Computed values

When rhombohedral CdMnO2 (space group R3m, #160) is calculated with PBE (remark: not the ground state), the density is 5.473 g cm⁻³, the average distance from each atom to its closest neighbor is 2.077 angstrom, the lattice parameter along the a axis is 3.497 angstrom, the cell length c is 17.13 angstrom and the average nearest-neighbor distance at the 4-coordinate Mn site is 2.064 angstrom.
We ran PBE+D3(BJ) on monoclinic PtSe4Ta (space group P2/m, #10) and found that its density is 8.814 g cm⁻³, its average distance from each atom to its closest neighbor is 2.556 angstrom, its lattice parameter along the a axis is 5.747 angstrom, its lattice parameter b is 3.628 angstrom, its cell length c is 6.252 angstrom and its conventional-cell β is 90.50 degrees.
Experiment gives LaI3 (Cmcm) a density of 5.63 g/cm³. When hexagonal LaI3 (lanthanum iodide) (space group P63/m, #176) is calculated with r2SCAN, the density is 5.250 g cm⁻³, the average distance from each atom to its closest neighbor is 3.299 angstrom, the lattice parameter along the a axis is 9.054 angstrom, the cell length c is 4.630 angstrom and the average nearest-neighbor distance at the 11-coordinate I site is 3.821 angstrom.
When CdGa2S4 (defect chalcopyrite, I-4) is measured, the density is 4.03 g/cm³. We ran PBEsol on CdGa2S4 (space group Fd-3m) and found that its density is 4.517 g cm⁻³, its lattice parameter along the a axis is 10.38 angstrom and its average nearest-neighbor distance at the 6-coordinate Ga site is 2.467 angstrom.
We ran LDA on CdMg5Te6 (space group C2) and found that its density is 5.379 g cm⁻³, its average distance from each atom to its closest neighbor is 2.864 angstrom, its lattice parameter along the a axis is 7.203 angstrom, its lattice parameter b is 4.206 angstrom, its cell length c is 20.39 angstrom and its conventional-cell β is 92.64 degrees.
In the lab, GeS (amorphous) shows a density of 3.31 g/cm³ (red-brown form, specific gravity). When rhombohedral GeS (germanium monosulfide) (space group R3m, #160) is calculated with rev-vdW-DF2, the density is 4.251 g cm⁻³, the average distance from each atom to its closest neighbor is 2.559 angstrom, the lattice parameter along the a axis is 3.798 angstrom, the cell length c is 9.821 angstrom and the closest interatomic contact involving germanium is 2.559 angstrom.
In experiments on HfTiO4 (Pbcn), the density is 7.21 g/cm³. We ran PBE on HfTiO4 (space group P-4m2) and found that its density is 7.478 g cm⁻³, its average distance from each atom to its closest neighbor is 1.994 angstrom, its lattice parameter along the a axis is 3.510 angstrom, its cell length c is 5.232 angstrom and its average nearest-neighbor distance at the 4-coordinate Ti site is 1.968 angstrom.
In the lab, unstrained SrTiO3 (cubic, Pm-3m) shows a density of 5.11 g/cm³. We ran PBE on cubic strontium titanate (-1.2% biaxial strain parallel to (110)) and found that its density is 5.061 g cm⁻³, its average distance from each atom to its closest neighbor is 2.116 angstrom, its shortest Sr nearest-neighbour distance is 2.753 angstrom, its longest Sr bond length in the first coordination shell is 2.808 angstrom and its (110) out-of-plane strain is 0.751 %.
Experiment gives Li2CO3 (zabuyelite, C2/c) a density of 2.1 g/cm³ (single crystal, calculated from X-ray cell). When hexagonal Li2CO3 (lithium carbonate) (space group P63/mmc, #194) is calculated with r2SCAN, the density is 2.181 g cm⁻³, the average distance from each atom to its closest neighbor is 1.607 angstrom, the lattice parameter along the a axis is 4.888 angstrom, the cell length c is 5.436 angstrom and the average nearest-neighbor distance at the 6-coordinate Li site is 2.249 angstrom.
When monoclinic CdMg2Te4Zn (space group Cm, #8) is calculated with PBE, the density is 4.548 g cm⁻³, the average distance from each atom to its closest neighbor is 2.755 angstrom, the lattice parameter along the a axis is 14.95 angstrom, the lattice parameter b is 9.091 angstrom, the cell length c is 10.88 angstrom and the conventional-cell β is 133.3 degrees.
We ran r2SCAN+D3(BJ) on TaSSe (space group R3m) (remark: doubtful) and found that its density is 7.787 g cm⁻³, its lattice parameter along the a axis is 3.383 angstrom and its cell length c is 18.85 angstrom.
As measured, PdTe (kotulskite, nickeline type, P63/mmc) has a density of 9.18 g/cm³. When tetragonal PdTe (palladium monotelluride) (space group P42/m, #84) is calculated with PBEsol, the density is 8.219 g cm⁻³, the average distance from each atom to its closest neighbor is 2.597 angstrom, the lattice parameter along the a axis is 7.146 angstrom, the cell length c is 7.408 angstrom and the average nearest-neighbor distance at the 4-coordinate Te site is 2.607 angstrom.
Experimentally, SrF2 (Fm-3m) has a density of 4.24 g/cm³ (fluorite) and a = 5.8 Å (300 K). When strontiofluorite (strontium fluoride) is calculated with PBEsol, the density is 4.371 g cm⁻³, the average distance from each atom to its closest neighbor is 2.493 angstrom, the lattice parameter along the a axis is 5.758 angstrom and the average nearest-neighbor distance at the 8-coordinate Sr site is 2.493 angstrom.
When CuPt-ordered GaP0.5As0.5 is calculated with PBE, the density is 4.577 g cm⁻³, the average distance from each atom to its closest neighbor is 2.411 angstrom, the lattice parameter along the a axis is 3.977 angstrom, the cell length c is 19.49 angstrom and the average nearest-neighbor distance at the 4-coordinate Ga site is 2.436 angstrom.
We ran PBEsol on Tl2AuCuO2 (space group C2/m) and found that its density is 9.217 g cm⁻³, its average distance from each atom to its closest neighbor is 2.084 angstrom, its lattice parameter along the a axis is 10.76 angstrom, its conventional-cell β is 103.8 degrees and its average nearest-neighbor distance at the 3-coordinate Tl site is 2.634 angstrom.
When spinel CuRh2Se4 (+1% biaxial strain parallel to (110)) is calculated with PBEsol, the density is 7.225 g cm⁻³, the average distance from each atom to its closest neighbor is 2.409 angstrom, the shortest Rh nearest-neighbour distance is 2.468 angstrom, the longest Rh bond length in the first coordination shell is 2.474 angstrom and the (110) out-of-plane strain is -1.366 %.
When cubic La3O12Ti4Y (space group Im-3m, #229) is calculated with PBEsol, the density is 6.264 g cm⁻³, the average distance from each atom to its closest neighbor is 2.106 angstrom, the lattice parameter along the a axis is 7.783 angstrom and the average nearest-neighbor distance at the 6-coordinate Ti site is 1.946 angstrom.
We ran PBE+D3(BJ) on hexagonal ReSe4Sn (space group P-6m2, #187) and found that its density is 7.715 g cm⁻³, its average distance from each atom to its closest neighbor is 2.635 angstrom, its lattice parameter along the a axis is 3.570 angstrom, its cell length c is 12.11 angstrom and its average nearest-neighbor distance at the 6-coordinate Re site is 2.555 angstrom.
When monoclinic ordered Sc0.75Ga0.25N (space group P21/m, #11) is calculated with r2SCAN, the density is 4.925 g cm⁻³, the average distance from each atom to its closest neighbor is 2.195 angstrom, the lattice parameter along the a axis is 5.452 angstrom, the lattice parameter b is 3.143 angstrom, the cell length c is 10.38 angstrom and the conventional-cell β is 98.99 degrees.
When L21 AlMnNi2 (-3% axial strain in the [001] direction) is calculated with PBEsol, the density is 7.123 g cm⁻³, the average distance from each atom to its closest neighbor is 2.472 angstrom, the shortest Al nearest-neighbour distance is 2.472 angstrom, the longest Al bond length in the first coordination shell is 2.472 angstrom and the ⟨ε⊥⟩ is 1.410 %.
In the lab, unstrained Mg2Pb (antifluorite, Fm-3m) shows a density of 5.1 g/cm³. When Mg2Pb (space group Fm-3m) (-3% uniaxial strain along [001]) is calculated with PBEsol, the density is 5.401 g cm⁻³, the average distance from each atom to its closest neighbor is 2.946 angstrom, the shortest Mg nearest-neighbour distance is 2.946 angstrom, the longest Mg bond length in the first coordination shell is 2.946 angstrom and the ⟨ε⊥⟩ is 0.915 %.
When MgZnAl4O8 (space group F-43m) (+1.2% biaxial strain in the (001) plane) is calculated with PBE, the density is 3.921 g cm⁻³, the average distance from each atom to its closest neighbor is 1.932 angstrom, the shortest O nearest-neighbour distance is 1.923 angstrom, the longest O bond length in the first coordination shell is 1.982 angstrom and the (001) out-of-plane strain is -1.305 %.
When orthorhombic AlGaInSb3 (space group Imm2, #44) is calculated with PBEsol, the density is 5.189 g cm⁻³, the average distance from each atom to its closest neighbor is 2.692 angstrom, the lattice parameter along the a axis is 4.430 angstrom, the lattice parameter b is 4.437 angstrom, the cell length c is 18.78 angstrom and the closest interatomic contact involving gallium is 2.666 angstrom.
Measurements on C2PdRb2 (P-3m1) find a = 5.357, c = 5.289 Å (298 K, neutron powder diffraction). We ran PBEsol on trigonal C2PdRb2 (space group P-3m1, #164) and found that its density is 3.887 g cm⁻³, its average distance from each atom to its closest neighbor is 2.154 angstrom, its lattice parameter along the a axis is 5.325 angstrom, its cell length c is 5.242 angstrom and its average nearest-neighbor distance at the 12-coordinate Rb site is 3.484 angstrom.